C5H3BrOS (P21/c): theory against experiment

### Volume
| source | value | notes |
|---|---|---|
| HSE06+D3 | 14.22 Å³/atom | calculated |
| SevenNet-l3i5+D3(BJ) (machine-learned potential) | 13.79 Å³/atom | calculated |
| r2SCAN+rVV10 | 13.21 Å³/atom | calculated |
| rVV10 | 13.29 Å³/atom | calculated |
| r2SCAN+D3(BJ) | 13.4 Å³/atom | calculated |
| lab | 13.64 Å³/atom | 100 K, diffraction |